Simulation summary

intermetallic NiAuCu<sub>2</sub> (space group R3m, #160) | PBEsol (remark: without LO-TO splitting) | ω<sub>max</sub>(Γ) 270 1/cm
Ti<sub>3</sub>ZnC<sub>2</sub> MAX phase | PBEsol (remark: without LO-TO splitting) | ω<sub>max</sub>(Γ) 665 1/cm
orthorhombic Cu<sub>2</sub>ZnSiS<sub>4</sub> | r2SCAN (remark: without LO-TO splitting) | ω<sub>max</sub>(Γ) 516 1/cm
Mg2Si (space group P4/nmm) | PBEsol (remark: without LO-TO splitting) | ω<sub>max</sub>(Γ) 327 1/cm; vs observed: Mg2Si (Fm-3m): highest zone-centre phonon 266.9 cm⁻¹ (300 K, infrared-active TO mode)